DFT results

Task: estimate the HSE result for cubic La2O3 in Ia-3.
Answer: static dielectric constant κ 17.0
Experimentally, La2O3 (Ia-3) has a static permittivity of 17 (film, electrical measurement).

Q: What does r2SCAN+rVV10 give for Rb₁₆K₁₅InO₈Cl₁₆ in No. 8?
A: The ΔE_f is -1.79 eV/atom.

Task: estimate the DD-r2SCANH with spin-orbit coupling result for AgC₄N₃ in No. 46.
Answer: calculated bandgap 6.01 eV

Q: What does HSE give for Ba4Zr3TiO12 in P4/mmm?
A: The ΔE_f is -3.36 eV/atom.

Task: estimate the r²SCAN result for Zr₂IrPd₂Cd₂ in No. 139.
Answer: incompressibility 127 GPa

Q: What does r²SCAN give for CdZnGe₂N₄ in No. 82?
A: The magnetic moment is 0.00 μB/atom.

Q: What does r2SCAN+rVV10 give for wurtzite ZnTe in No. 186?
A: The average volume per atom is 28.1 A^3/atom.
In the lab, it shows a volume of 27.59 Å³/atom (diffraction).

Task: estimate the an optimally tuned hybrid (PBE-based, with a spin-orbit correction) result for CsSi in No. 15.
Answer: calculated difference between the minimum direct gap and the fundamental gap with the optimally tuned hybrid functional 0.02 eV